First-principles data

With DFT (PBEsol), we obtain for Ta2MoB6 (R-3m) (remark: doubtful: the cell and its end members may not have kept one structure) an energy of mixing from TaB2 and MoB2 in the P6/mmm structure of 6.677 meV/atom.
With DFT (PBEsol), we obtain for ScAl2N3 (P3m1) a volume of 11.7 Å³/atom.
In experiments on LiCl (Fm-3m), the highest zone-centre phonon is 201 cm⁻¹ (film, far-infrared transmission). With DFT (PBEsol), we obtain for rock-salt LiCl (at 5 GPa) (remark: without LO-TO splitting) a highest zone-center phonon of 284 cm-1.
With DFT (PBEsol), we obtain for Hf$_2$TaC$_3$ (P$\bar{3}$m1) a bulk modulus of 281 GPa.